Computed values

According to DFT-PBEsol, hcp Rb [P63/mmc] has a polycrystalline longitudinal sound velocity of 1.576 km/s, a transverse sound velocity vt of the polycrystalline aggregate of 0.722 km/s and a θD from the mean sound velocity of 54.76 K. Measurements on Rb (Im-3m) find a Debye temperature of 54 K (calorimetric, low-temperature specific heat). Measurements on Rb (bcc, Im-3m) find a longitudinal speed of sound of 1430 m/s (293 K) and a transverse speed of sound of 770 m/s.
According to PET-MAD-S 1.6 (machine-learned potential), ZnCuZrMg [F4̄3m] has a polycrystalline longitudinal sound velocity of 5.069 km/s, a transverse sound velocity vt of the polycrystalline aggregate of 2.755 km/s and a θD from the mean sound velocity of 359.1 K.
According to DFT-PBEsol, HgCdMg₂Se₄ [I4̄] has a polycrystalline longitudinal sound velocity of 3.649 km/s, a transverse sound velocity vt of the polycrystalline aggregate of 1.688 km/s and a θD from the mean sound velocity of 188.1 K.
According to DFT-PBEsol, Rh₂Ba₂Si₃Ge₃ [C2] has a polycrystalline longitudinal sound velocity of 4.895 km/s, a transverse sound velocity vt of the polycrystalline aggregate of 2.693 km/s and a θD from the mean sound velocity of 330.8 K.
At the DFT-PBEsol level, AuRu₂Y₃ [P4/mmm] shows a polycrystalline longitudinal sound velocity of 4.291 km/s, a transverse sound velocity vt of the polycrystalline aggregate of 2.160 km/s and a θD from the mean sound velocity of 265.5 K.
At the HSEsol level, GaAl₄P₃Se₃ [Pmm2] shows a polycrystalline longitudinal sound velocity of 5.552 km/s, a transverse sound velocity vt of the polycrystalline aggregate of 3.150 km/s and a θD from the mean sound velocity of 372.2 K.
At the DFT-PBEsol level, Sr₆Te₄SSe [C2/m] shows a polycrystalline longitudinal sound velocity of 3.879 km/s, a transverse sound velocity vt of the polycrystalline aggregate of 2.265 km/s and a θD from the mean sound velocity of 232.3 K.
At the DFT-PBEsol level, Sr3Ca3CoCu2Al3 [Cm] shows a polycrystalline longitudinal sound velocity of 3.299 km/s, a transverse sound velocity vt of the polycrystalline aggregate of 1.429 km/s and a θD from the mean sound velocity of 155.3 K.
At the DFT-PBEsol level, AlZnCa [Imma] shows a polycrystalline longitudinal sound velocity of 5.532 km/s, a transverse sound velocity vt of the polycrystalline aggregate of 3.367 km/s and a θD from the mean sound velocity of 409.1 K.
At the PET-OMat-S (machine-learned potential) level, AgNi₄La [F4̄3m] shows a polycrystalline longitudinal sound velocity of 4.484 km/s, a transverse sound velocity vt of the polycrystalline aggregate of 2.216 km/s and a θD from the mean sound velocity of 299.9 K.
According to DFT (LDA), AlMoTaTi [F4̄3m] has a polycrystalline longitudinal sound velocity of 5.280 km/s, a transverse sound velocity vt of the polycrystalline aggregate of 2.353 km/s and a θD from the mean sound velocity of 316.3 K.
At the SevenNet-l3i5 (machine-learned potential) level, PbAuCs₂F₆ [Fm3̄m] shows a polycrystalline longitudinal sound velocity of 3.058 km/s, a transverse sound velocity vt of the polycrystalline aggregate of 1.205 km/s and a θD from the mean sound velocity of 147.0 K.
At the DFT-PBEsol level, Pt₄ZnNb₃ [I4/mmm] shows a polycrystalline longitudinal sound velocity of 5.047 km/s, a transverse sound velocity vt of the polycrystalline aggregate of 2.659 km/s and a θD from the mean sound velocity of 354.6 K.
According to DFT-PBEsol, PdPt3Ni4Ge2Si2 [I4mm] has a polycrystalline longitudinal sound velocity of 5.011 km/s, a transverse sound velocity vt of the polycrystalline aggregate of 2.331 km/s and a θD from the mean sound velocity of 332.9 K.
According to PET-OMAD-S (machine-learned potential), Al6As5N [P31m] has a polycrystalline longitudinal sound velocity of 5.967 km/s, a transverse sound velocity vt of the polycrystalline aggregate of 3.309 km/s and a θD from the mean sound velocity of 403.4 K.
At the MACE-MPA-0 (machine-learned potential) level, Nd3SiN [Pm-3m] shows a polycrystalline longitudinal sound velocity of 4.633 km/s, a transverse sound velocity vt of the polycrystalline aggregate of 2.510 km/s and a θD from the mean sound velocity of 291.3 K.
According to DFT-PBEsol, CoRhRu₂ [P2/m] has a polycrystalline longitudinal sound velocity of 6.945 km/s, a transverse sound velocity vt of the polycrystalline aggregate of 4.054 km/s and a θD from the mean sound velocity of 574.5 K.
According to MACE-MPA-0 (machine-learned potential), B2Si3GeP2 [C2] has a polycrystalline longitudinal sound velocity of 7.602 km/s, a transverse sound velocity vt of the polycrystalline aggregate of 4.131 km/s and a θD from the mean sound velocity of 551.2 K.
At the PET-MAD-S 1.6 (machine-learned potential) level, Sr2AlVO6 [Fm-3m] shows a polycrystalline longitudinal sound velocity of 8.162 km/s, a transverse sound velocity vt of the polycrystalline aggregate of 4.889 km/s and a θD from the mean sound velocity of 725.7 K.
At the PET-MAD-S 1.6 (machine-learned potential) level, MoNb₃ [Fm3̄m] shows a polycrystalline longitudinal sound velocity of 4.315 km/s, a transverse sound velocity vt of the polycrystalline aggregate of 1.826 km/s and a θD from the mean sound velocity of 236.9 K. Experimentally, MoNb3 (alloy, Im-3m) has a Debye temperature of 305 K (calorimetric, low-temperature specific heat).
At the DFT-r2SCAN level, FeCrV₄Nb₆ [C2/m] shows a polycrystalline longitudinal sound velocity of 5.412 km/s, a transverse sound velocity vt of the polycrystalline aggregate of 1.966 km/s and a θD from the mean sound velocity of 268.4 K.
At the PET-OMAD-S (machine-learned potential) level, PdCs₂H₆ [Fm3̄m] shows a polycrystalline longitudinal sound velocity of 2.365 km/s, a transverse sound velocity vt of the polycrystalline aggregate of 1.239 km/s and a θD from the mean sound velocity of 153.8 K.
According to DFT-PBEsol, Al₃Co₂Fe₄Si₃ [Imm2] has a polycrystalline longitudinal sound velocity of 8.100 km/s, a transverse sound velocity vt of the polycrystalline aggregate of 4.756 km/s and a θD from the mean sound velocity of 714.0 K.
According to DFT-HSE06, ZnMg₇Si₄ [P4̄3m] has a polycrystalline longitudinal sound velocity of 7.234 km/s, a transverse sound velocity vt of the polycrystalline aggregate of 4.487 km/s and a θD from the mean sound velocity of 536.7 K.
According to DFT-r2SCAN, VTi₃Zr₂O₂ [Imm2] has a polycrystalline longitudinal sound velocity of 6.923 km/s, a transverse sound velocity vt of the polycrystalline aggregate of 3.941 km/s and a θD from the mean sound velocity of 536.4 K.
At the DFT-PBEsol level, AlNi₂Pt [I4̄m2] shows a polycrystalline longitudinal sound velocity of 5.266 km/s, a transverse sound velocity vt of the polycrystalline aggregate of 2.592 km/s and a θD from the mean sound velocity of 375.9 K.
According to PET-OMat-S (machine-learned potential), RuCa₄ [Pm3̄m] has a polycrystalline longitudinal sound velocity of 4.310 km/s, a transverse sound velocity vt of the polycrystalline aggregate of 2.352 km/s and a θD from the mean sound velocity of 238.9 K.
According to DFT-PBEsol, yttrium orthoniobate (YNbO₄) [P2/c] has a polycrystalline longitudinal sound velocity of 6.700 km/s, a transverse sound velocity vt of the polycrystalline aggregate of 3.514 km/s and a θD from the mean sound velocity of 510.9 K.
At the PET-OMAD-S (machine-learned potential) level, aluminium arsenate (AlAsO₄) [F4̄3m] shows a polycrystalline longitudinal sound velocity of 8.014 km/s, a transverse sound velocity vt of the polycrystalline aggregate of 3.591 km/s and a θD from the mean sound velocity of 440.2 K.
At the BEEF-vdW level, sodium zinc antimonide (NaZnSb) [F4̄3m] shows a polycrystalline longitudinal sound velocity of 3.213 km/s, a transverse sound velocity vt of the polycrystalline aggregate of 1.567 km/s and a θD from the mean sound velocity of 175.8 K.
At the DFT-PBEsol level, In₆AuAg₂Ni₃ [R3̄] shows a polycrystalline longitudinal sound velocity of 3.724 km/s, a transverse sound velocity vt of the polycrystalline aggregate of 1.684 km/s and a θD from the mean sound velocity of 210.4 K.
At the PET-OMAD-S (machine-learned potential) level, Mg₆Si₂N [Fm3̄m] shows a polycrystalline longitudinal sound velocity of 7.013 km/s, a transverse sound velocity vt of the polycrystalline aggregate of 4.148 km/s and a θD from the mean sound velocity of 534.7 K.